Computed values

[SevenNet-0+D3(BJ) (machine-learned potential)] orthorhombic YLaO2I2 in Imma: cell volume per atom = 23.8 Å3/atom
[LDA] fluorite-type NiSi2: cell volume per atom = 12.7 Å3/atom [experiment: volume 13.17 Å³/atom (diffraction)]